{"formula": "Cr3B4", "sg": "Immm", "case": "at 8 GPa", "xc": "rSCAN", "DOS within ~0.2 eV of EF [states/eV per atom]": 0.585}
{"formula": "In₃Ag₂Co₂Sb₃", "sg": "P3m1", "case": "uniaxially strained by -2.4% along [1-100]", "xc": "PET-OMat-S (machine-learned potential)", "average volume per atom [Å^3/atom]": 21.9}
{"formula": "ordered In₀.₆Ga₀.₄P₀.₈As₀.₂", "sg": "I-4m2", "xc": "GFN1-xTB (tight binding)", "average volume per atom [Å^3/atom]": 24.7}
{"formula": "Cs₂NaSbClF₅", "sg": "I4mm", "xc": "HSE06", "E_f [eV per atom]": -2.47}
{"formula": "Rh4AgCu", "sg": "Amm2", "xc": "SOGGA", "remark": "doubtful: it includes the strain energy of another functional's geometry", "E_f [eV per atom]": 0.25}
{"formula": "NaTaF6", "sg": "Fm-3m", "xc": "DD-r²SCANH", "calculated VBM–CBM gap [eV]": 13.08}
{"formula": "ordered Mg₃In₀.₅Al₀.₅", "sg": "P4/mmm", "xc": "PET-OMAD-S (machine-learned potential)", "Voigt–Reuss–Hill shear modulus [GPa]": 21.04, "E_VRH [GPa]": 53.80, "elastic stiffness c11 [GPa]": 65.03, "elastic stiffness c12 [GPa]": 27.45, "elastic stiffness c13 [GPa]": 29.02, "elastic stiffness c33 [GPa]": 63.35}
{"formula": "YSc₂S₃", "sg": "P-3m1", "case": "uniaxially strained by -1% along [11-20]", "xc": "r2SCAN", "average volume per atom [Å^3/atom]": 18.8}
{"formula": "Cs2NaLi2Br5", "sg": "P1", "case": "P1 order", "xc": "PBEsol", "average volume per atom [Å^3/atom]": 32.0}
{"formula": "Sc₂Sn₂O₇", "sg": "C2/m", "xc": "PBEsol", "Voigt–Reuss–Hill shear modulus [GPa]": 38.57, "E_VRH [GPa]": 104.2, "νH": 0.351, "isotropic aggregate VP [km/s]": 6.036, "S-wave velocity of the polycrystalline material [km/s]": 2.893}
{"formula": "Ti₂PtS₆", "sg": "P-3m1", "case": "in the Hf₂PtS₆ lattice", "xc": "r²SCAN+D3(BJ)", "remark": "doubtful: a control may not isolate what it is meant to, or may not be quite as described", "compression modulus [GPa]": 26}
{"formula": "Ag3PSe4", "sg": "Pmn21", "case": "+1.6% biaxial strain in the (100) plane", "xc": "PBEsol", "effective mass of electrons [m_e]": 0.13}
{"formula": "FePb₄S₂Te₃", "sg": "I4mm", "xc": "PET-OMat-S (machine-learned potential)", "minimum optical phonon frequency ω_min at the Γ point (imaginary modes negative) [cm^-1]": -93.68}
{"formula": "AgVF₆", "sg": "R-3", "xc": "RPA@r²SCAN", "E_f [eV per atom]": -2.25}
{"formula": "Zn2SiO4", "sg": "I-42d", "xc": "vdW-DF-cx", "average volume per atom [Å^3/atom]": 11.3, "lab value": "Zn2SiO4 (R-3): volume = 12.52 Å³/atom (diffraction)"}
{"formula": "Ti₆Ga₂C", "sg": "Fm-3m", "xc": "BLYP", "remark": "doubtful: it includes the strain energy of another functional's geometry", "E_f [eV per atom]": -0.39}
{"formula": "Mg₃Ni₃P₄", "sg": "P-43m", "xc": "LDA", "DOS within ~0.2 eV of EF [states/eV per atom]": 0.376}
{"formula": "Ba₂Nb₃O₈", "sg": "C2/m", "xc": "r2SCAN", "DOS within ~0.4 eV of EF [states/eV per atom]": 0.344}
{"formula": "Sc₂Si₄O₁₁", "sg": "P-1", "xc": "rev-vdW-DF2", "effective mass of electrons [m_e]": 1.24}
{"formula": "Ta₂Nb₃Ag", "sg": "Cmmm", "xc": "MACE-MPA-0 (machine-learned potential)", "E_f [eV per atom]": 0.14}
{"formula": "Li₂CaAg₂Bi₂", "sg": "R-3m", "xc": "PET-OMAD-S (machine-learned potential)", "compression modulus [GPa]": 40}
{"formula": "MgPb₃Sn₂S₆", "sg": "P3m1", "xc": "r2SCAN", "E_f [eV per atom]": -0.71}
{"formula": "Cu₅Cd₂Al", "sg": "I4/mmm", "xc": "r²SCAN+SOC", "DOS within ~0.2 eV of EF [states/eV per atom]": 0.230}
{"formula": "Zn₇S₂Se₂Te₃", "sg": "R3m", "xc": "PET-OMat-S+D3(BJ) (machine-learned potential)", "E_f [eV per atom]": -0.55}
{"formula": "Ca4ZnO5", "sg": "I4", "case": "+1.5% biaxial strain in the (001) plane", "xc": "r2SCAN", "average volume per atom [Å^3/atom]": 13.4}
{"formula": "CoIr₃Ge₂", "sg": "P-6m2", "xc": "PET-OMat-S (machine-learned potential)", "E_f [eV per atom]": 0.00}
{"formula": "SnPb₇Se₄Te₄", "sg": "Pm", "case": "(010) biaxial strain, ε∥ = -2.4%, ε⊥ = 0", "xc": "r²SCAN+rVV10", "elastic strain energy [meV atom⁻¹]": 13.16, "average in-plane normal stress (+ tensile, − compressive) [GPa]": -2.991}
{"formula": "Rh₄CoAl₅", "sg": "P4/mmm", "xc": "r2SCAN", "DOS within ~0.2 eV of EF [states/eV per atom]": 0.262}
{"formula": "SrP₆", "sg": "Fddd", "case": "at 1 GPa", "xc": "PBEsol", "longest Sr–neighbour distance in the first coordination sphere [Å]": 3.212, "volume change [%]": -2.223}
{"formula": "NaLuRhSb", "sg": "P-42m", "xc": "PBE0-1/3", "remark": "doubtful: it includes the strain energy of another functional's geometry", "energy relative to the F-43m ordering [meV atom⁻¹]": 170.9}
{"formula": "Al2TaC2", "sg": "Immm", "case": "at 3 GPa", "xc": "r²SCAN+SOC", "DOS within ~0.2 eV of EF [states/eV per atom]": 0.339}
{"formula": "Lu₃ScSb₄", "sg": "Pm-3m", "case": "uniaxially strained by +3% along [111]", "xc": "r2SCAN", "average volume per atom [Å^3/atom]": 27.7}